{"formula": "ilmenite-type ZnSiO3", "sg": "R-3", "experiment": "ZnSiO3 (C2/c): volume = 11.05 Å³/atom (diffraction)", "xc": "PBEsol", "volume [Å³/atom]": 9.0}
{"formula": "CsSnGaF6", "sg": "P1", "xc": "SG4", "remark": "doubtful", "hole mass (harmonic mean over directions) [m_e]": 2.543}
{"formula": "SrMg2Bi2", "sg": "I4/mmm", "xc": "HSE06+BSE", "median energy of the optical transitions [eV]": 2.463}
{"formula": "Ga2AlPAs2", "sg": "I-4m2", "xc": "LDA", "mean electron effective mass [m_e]": 0.08}
{"formula": "RbYSe2", "sg": "R-3m", "xc": "DD-PBE0", "calculated band gap [eV]": 3.08}
{"formula": "GeSiO4", "sg": "I41md", "case": "+2% uniaxial strain along [110]", "xc": "PET-OMat-S+D3(BJ) (machine-learned potential)", "volume [Å³/atom]": 8.8}
{"formula": "BeGeN2", "sg": "I-42d", "case": "+0.8% biaxial strain in the (001) plane", "xc": "PET-OMat-S (machine-learned potential)", "energy relative to the unstrained cell [meV/atom]": 1.255, "mean in-plane stress, positive in tension [GPa]": 2.653}
{"formula": "black P", "sg": "Cmce", "case": "-2.25% uniaxial strain along [100]", "xc": "SCAN+rVV10", "energy relative to the unstrained cell [meV/atom]": 6.404, "uniaxial stress, positive in tension [GPa]": -4.678}
{"formula": "MnO", "sg": "Cmc21", "case": "-3% biaxial strain in the (001) plane", "experiment": "unstrained MnO (Fm-3m): ordered moment = 5 μB (for Mn, neutron diffraction)", "xc": "r²SCAN0", "largest spin moment on one atom [μB]": 4.234, "energy relative to the unstrained cell [meV/atom]": 11.05, "mean in-plane stress, positive in tension [GPa]": -4.600}
{"formula": "CdZnSeTe", "sg": "I212121", "case": "at 6 GPa", "xc": "Stillinger-Weber (force field)", "lowest optical phonon at the zone centre (negative if imaginary) [cm⁻¹]": 94.07}
{"formula": "Ta5Ru", "sg": "Cmmm", "xc": "HSE06", "formation energy [eV/atom]": -0.25}
{"formula": "CuNiSn", "sg": "P42/mmc", "xc": "HSE06", "density of states within about 0.2 eV of the Fermi level [states/eV per atom]": 0.281}
{"formula": "Y2Sc3In2N7", "sg": "R3m", "xc": "r²SCAN+D3(BJ)", "mean electron effective mass [m_e]": 0.49}
{"formula": "IrRh3", "sg": "I4/mmm", "xc": "LDA", "volume [Å³/atom]": 13.4}
{"formula": "Hf2Se4I3Br", "sg": "P1", "xc": "rVV10", "hole mass (harmonic mean over directions) [m_e]": 1.491, "shear modulus (Hill average) [GPa]": 10.89, "Young's modulus (Hill average) [GPa]": 28.03, "highest zone-centre vibration of the computed cell [cm⁻¹]": 288.4, "energy of mixing from HfSe2I2 and HfSe2Br2 in the C2/m structure [meV/atom]": 5.663, "Poisson's ratio (Hill average)": 0.286}
{"formula": "RbCd5", "sg": "P6/mmm", "xc": "PET-MAD-S 1.6 (machine-learned potential)", "formation energy [eV/atom]": -0.09}
{"formula": "In2PSb", "sg": "R3m", "case": "at 1.5 GPa", "xc": "r²SCAN", "volume [Å³/atom]": 29.5}
{"formula": "Ba4SeS2Te", "sg": "Pmmm", "case": "+1% uniaxial strain along [001]", "xc": "HSE06", "calculated smallest direct gap [eV]": 2.647}
{"formula": "ZnHg2S3", "sg": "Cc", "xc": "Stillinger-Weber (force field)", "volume [Å³/atom]": 23.2}
{"formula": "Ge3N4", "sg": "P31c", "case": "+2.4% biaxial strain in the (11-20) plane", "experiment": "Ge3N4 (phase not stated): static permittivity = 6.5 (film)", "xc": "PBEsol", "static dielectric constant": 10.2}
{"formula": "Be6S5O", "sg": "P31m", "case": "+0.8% biaxial strain in the (0001) plane", "xc": "PBEsol", "energy relative to the unstrained cell [meV/atom]": 1.240, "mean in-plane stress, positive in tension [GPa]": 2.021}
{"formula": "ZnScAsSe", "sg": "R3m", "xc": "PBEsol", "bulk modulus [GPa]": 57}
{"formula": "γ-Si3N4", "sg": "Fd-3m", "experiment": "Si3N4 (P63/m): highest zone-centre phonon = 1047 cm⁻¹ (Raman)", "xc": "PBEsol", "remark": "without LO-TO splitting", "highest zone-center phonon frequency [cm-1]": 954}
{"formula": "CdI2-type CaI2", "sg": "P-3m1", "xc": "PET-MAD-S 1.6+D3(BJ) (machine-learned potential)", "volume [Å³/atom]": 40.1}
{"formula": "CaAlSiN3", "sg": "P21", "experiment": "CaAlSiN3 (orthorhombic, Cmc21): band gap = 4.91 eV", "xc": "HSE06", "calculated smallest direct gap [eV]": 4.782}
{"formula": "BaSrPdGa", "sg": "R3m", "case": "at 4 GPa", "xc": "HSE06", "volume [Å³/atom]": 31.4}
{"formula": "Ba4Cl3FAt4", "sg": "I-42m", "xc": "PBEsol", "calculated band gap [eV]": 3.20}
{"formula": "Tl2Se3", "sg": "C2/c", "xc": "r²SCAN", "mean distance from the Tl site to its 6 nearest neighbours [Å]": 2.875}
{"formula": "ScHfN", "sg": "P-6m2", "xc": "HSE12s", "bulk modulus [GPa]": 140}
{"formula": "Ba2AlTaO6", "sg": "Fm-3m", "xc": "HSE06", "formation energy [eV/atom]": -3.11}
{"formula": "BaMgSbF", "sg": "P4/nmm", "xc": "LDA", "volume [Å³/atom]": 24.3}
{"formula": "SrPtGa2", "sg": "R-3m", "xc": "r²SCAN", "density [g/cm³]": 7.876, "mean distance to the nearest neighbour [Å]": 2.745, "lattice constant a [Å]": 4.311, "lattice constant c [Å]": 16.59, "mean distance from the Ga site to its 6 nearest neighbours [Å]": 2.678}